- PtNiSi3 (P3m1): PBEsol density 7.886 g/cm^3, mean distance to the closest neighbouring atom 2.337 Å, cell parameter a 3.838 Å, c 5.579 Å, avg. 1NN shell distance (Si site) 2.670 Å
- CGaGeV (P3m1), pressurized to 4.5 GPa: PBEsol density 5.885 g/cm^3, mean distance to the closest neighbouring atom 2.080 Å, minimum first-shell distance around C 1.744 Å
- C2ScZn3 (P6/mmm): PBE density 5.862 g/cm^3, mean distance to the closest neighbouring atom 2.336 Å, cell parameter a 5.160 Å, c 3.257 Å, mean distance between the scandium site and the 20 closest atoms 3.050 Å
- Ce3HfO8 (P4/mmm): PBE density 7.811 g/cm^3, mean distance to the closest neighbouring atom 2.308 Å, cell parameter a 3.786 Å, c 10.78 Å, mean distance between the hafnium site and the 8 closest atoms 2.259 Å
- IrAl (P63/mmc): PBE density 11.39 g/cm^3, mean distance to the closest neighbouring atom 2.519 Å, cell parameter a 3.531 Å, c 5.917 Å, mean distance between the aluminum site and the 6 closest atoms 2.519 Å; vs experiment: IrAl (Pm-3m): density 13.709 g/cm³ (X-ray)
- SiTi (F-43m): PBEsol density 2.695 g/cm^3, mean distance to the closest neighbouring atom 2.477 Å, cell parameter a 5.720 Å, minimum nearest-neighbour distance for Ti 2.477 Å; vs experiment: SiTi (Pnma): density 4.21 g/cm³ (X-ray)
- SSeSnZn (P3m1): PBEsol density 4.911 g/cm^3, mean distance to the closest neighbouring atom 2.484 Å, cell parameter a 3.855 Å, mean distance between the zinc site and the 3 closest atoms 2.275 Å
- F3N3Os2 (C2): PBEsol density 8.164 g/cm^3, mean distance to the closest neighbouring atom 1.879 Å, cell parameter a 8.370 Å, lattice constant b 5.141 Å, c 4.557 Å, β angle of the conventional unit cell 95.84 °
- Br3I3K2W (R3m): PBEsol density 4.750 g/cm^3, mean distance to the closest neighbouring atom 2.839 Å, cell parameter a 7.645 Å, c 18.29 Å, mean distance between the tungsten site and the 6 closest atoms 2.615 Å
- NbO4Zr (P-4m2): PBE density 6.166 g/cm^3, mean distance to the closest neighbouring atom 2.059 Å, cell parameter a 3.594 Å, c 5.174 Å, mean distance between the niobium site and the 4 closest atoms 2.044 Å
- NiRu (P4/mmm): PBEsol density 11.13 g/cm^3, mean distance to the closest neighbouring atom 2.563 Å, cell parameter a 2.563 Å, c 3.630 Å, mean distance between the ruthenium site and the 12 closest atoms 2.564 Å
- LiAgBrI (R3m): PBE density 5.077 g/cm^3, mean distance to the closest neighbouring atom 2.855 Å, cell parameter a 4.228 Å, c 20.38 Å, mean distance between the lithium site and the 6 closest atoms 2.949 Å
- BiNbSb2O10 (Pm): PBEsol density 5.907 g/cm^3, mean distance to the closest neighbouring atom 1.951 Å, cell parameter a 6.767 Å, lattice constant b 3.829 Å, c 7.914 Å, β angle of the conventional unit cell 104.7 °
- Ba2HfO6Zr (Fm-3m), -2% biaxial strain parallel to (001): PBEsol density 7.539 g/cm^3, mean distance to the closest neighbouring atom 2.221 Å, minimum first-shell distance around Ba 2.891 Å, largest Ba–ligand distance in the first coordination shell 2.937 Å, out-of-plane strain normal to (001) 1.087 %
- CSi5 (P3m1): PBE density 2.488 g/cm^3, mean distance to the closest neighbouring atom 2.138 Å, cell parameter a 3.609 Å, c 9.019 Å, mean distance between the carbon site and the 4 closest atoms 2.098 Å
- MnZnO2 (I41/amd): PBE density 5.880 g/cm^3, mean distance to the closest neighbouring atom 2.175 Å, cell parameter a 4.403 Å, c 8.876 Å, mean distance between the zinc site and the 6 closest atoms 2.190 Å
- NaO2Rh (Fd-3m): PBE density 5.902 g/cm^3, mean distance to the closest neighbouring atom 2.166 Å, cell parameter a 8.924 Å, mean distance between the sodium site and the 6 closest atoms 2.392 Å
- BrPTa4 (P4mm): PBE density 11.66 g/cm^3, mean distance to the closest neighbouring atom 2.732 Å, cell parameter a 3.348 Å, mean distance between the phosphorus site and the 5 closest atoms 2.576 Å
- WC (P63/mmc): PBE density 15.30 g/cm^3, mean distance to the closest neighbouring atom 2.217 Å, cell parameter a 2.920 Å, c 5.758 Å, mean distance between the tungsten site and the 6 closest atoms 2.217 Å; vs experiment: WC (P-6m2): density 15.6 g/cm³ (298 K)
- Ca3Na2Te4 (P-43m): LDA density 3.234 g/cm^3, mean distance to the closest neighbouring atom 3.008 Å, cell parameter a 7.030 Å, mean distance between the calcium site and the 4 closest atoms 3.023 Å
- MgCrO2 (R-3m): PBEsol (remark: not the ground state) density 4.979 g/cm^3, mean distance to the closest neighbouring atom 2.076 Å, cell parameter a 2.927 Å, c 14.61 Å, mean distance between the chromium site and the 6 closest atoms 2.096 Å
- BiO2Rb (C2/c): PBE density 5.914 g/cm^3, mean distance to the closest neighbouring atom 2.297 Å, cell parameter a 8.208 Å, lattice constant b 8.871 Å, c 6.094 Å, β angle of the conventional unit cell 124.3 °; vs experiment: a = 8.062, b = 8.389, c = 5.981 Å (single crystal, single-crystal diffraction, on the paper's own axes)
- BC2Li2 (I4/mmm): PBEsol density 1.706 g/cm^3, mean distance to the closest neighbouring atom 1.723 Å, cell parameter a 2.840 Å, c 11.75 Å, mean distance between the lithium site and the 5 closest atoms 2.160 Å
- CaNb2O6Pb (P4/mmm): PBEsol density 6.817 g/cm^3, mean distance to the closest neighbouring atom 2.158 Å, cell parameter a 4.001 Å, c 8.050 Å, mean distance between the niobium site and the 6 closest atoms 2.005 Å
- GeOP4SeSi3 (P1): PBEsol density 3.173 g/cm^3, mean distance to the closest neighbouring atom 2.080 Å, cell parameter a 5.899 Å, lattice constant b 6.138 Å, c 6.143 Å, mean distance between the phosphorus site and the 3 closest atoms 2.273 Å
- RbLi2CaSe4 (I4mm): LDA density 4.325 g/cm^3, mean distance to the closest neighbouring atom 2.714 Å, cell parameter a 3.938 Å, c 22.55 Å, mean distance between the calcium site and the 12 closest atoms 3.159 Å
- CoRu (Pmm2): PBEsol density 11.29 g/cm^3, mean distance to the closest neighbouring atom 2.485 Å, cell parameter a 2.584 Å, lattice constant b 3.587 Å, c 7.615 Å, mean distance between the ruthenium site and the 12 closest atoms 2.562 Å
- Fe6Ge6Sc (P6/mmm), antiferromagnetic order between adjacent (0001) planes: PBE density 7.574 g/cm^3, mean distance to the closest neighbouring atom 2.524 Å
- tetragonal rutile O2Sn, initial structure: Imma: PBEsol density 6.850 g/cm^3, mean distance to the closest neighbouring atom 2.066 Å, cell parameter a 4.769 Å, c 3.212 Å, minimum nearest-neighbour distance for Sn 2.066 Å; vs experiment: density 6.95 g/cm³ (298 K), a = 4.742, c = 3.189 Å (tetragonal, powder, XRD Rietveld refinement)
- rutile O2V (P4_2/mnm): PBEsol density 4.791 g/cm^3, mean distance to the closest neighbouring atom 1.903 Å, cell parameter a 4.529 Å, c 2.803 Å, mean distance between the vanadium site and the 6 closest atoms 1.907 Å; vs experiment: density 4.65 g/cm³ (tetragonal, theoretical density), a = 4.517, c = 2.872 Å (diffraction)
- Ag3Fe2Pd3 (P4mm): PBE density 9.981 g/cm^3, mean distance to the closest neighbouring atom 2.736 Å, cell parameter a 3.993 Å, c 7.874 Å, avg. 1NN shell distance (Pd site) 2.761 Å
- rocksalt PbSe, rock-salt (B1) input geometry: r²SCAN+rVV10 density 8.210 g/cm^3, mean distance to the closest neighbouring atom 3.070 Å, cell parameter a 6.140 Å, minimum nearest-neighbour distance for Pb 3.070 Å; vs experiment: density 8.1 g/cm³ (clausthalite, 288 K), a = 6.117 Å (cubic)